DFT results

spinel CdCr2S4 (Fd-3m) (spins ferromagnetic) was studied in rSCAN, where its net spin moment equals 0.86 μB/atom. As measured, CdCr2S4 (Fd-3m) has a net moment of 0.857 μB/atom (at 2 K, by SQUID magnetometry, on a single crystal).
cuprite Cu2O ((001) biaxial strain, ε = -1.5%) was studied in TASK, where its theoretical VBM–CBM gap equals 0.96 eV. Measurements on unstrained Cu2O (Pn-3m) find a band gap of 2.1 eV (298 K).